DFT results

Compound, Symmetry, measured, Theory, Result
Ta3Ru8Al3Sn2 (211) surface, Pm-3m, -, r²SCAN+rVV10, surface energy σ 3.02 J m-2
Ni2TiSi2O8, P-1, -, r²SCAN+U, volume 10.7 Å³/atom
CdSe, P6_3/mmc, "CdSe (P63mc): shear modulus = 15.3 GPa, Young's modulus = 42 GPa", r²SCAN+rVV10, shear modulus μ 14 GPa; elastic modulus (E) 40 GPa
Ca3Pb4Se7, R-3m, -, r²SCAN+rVV10, net spin moment 0.00 μB per atom
TiTa2Si6, P6_222, -, r²SCAN+rVV10, E_f -0.53 eV per atom
Cs4Zr9N12, P-3, -, r²SCAN+rVV10, E_f -1.43 eV per atom
Cd4Te3Se (100) surface, Pmn2_1, -, r²SCAN, surface energy σ 0.25 J m-2
MgSi2B12, Aem2, -, r²SCAN, mass density 2.48 g/cm³; cohesion energy 5.81 eV per atom
RuNbO4, I4_1md, -, r²SCAN, E_f -2.12 eV per atom
CsHf8N10, R3m, -, r²SCAN+rVV10, volume 14.4 Å³/atom
Cu12Ni2SiTe12, P1, -, GGA-PBEsol, theoretical band gap 0.00 eV
PtTi13O28, C2, -, r²SCAN+U, volume 11.5 Å³/atom
LiGaO2, Pna2_1, -, r²SCAN, shear modulus μ 50 GPa; elastic modulus (E) 129 GPa
CaGdLuO4, Pnma, -, "an estimate of Ce³⁺'s light (PBEsol ΔSCF and a learned potential's force constants, scaled to measurement)", est. Ce(III) 5d-to-4f transition energy in emission 2.04 eV
NaLi3TiTeSe3, Pnma, -, HSE, theoretical Eg (direct) 2.85 eV; theoretical band-gap energy (incl. SOC) 2.65 eV
LiSr2Zn2GaN4, Cm, -, r²SCAN, incompressibility 105 GPa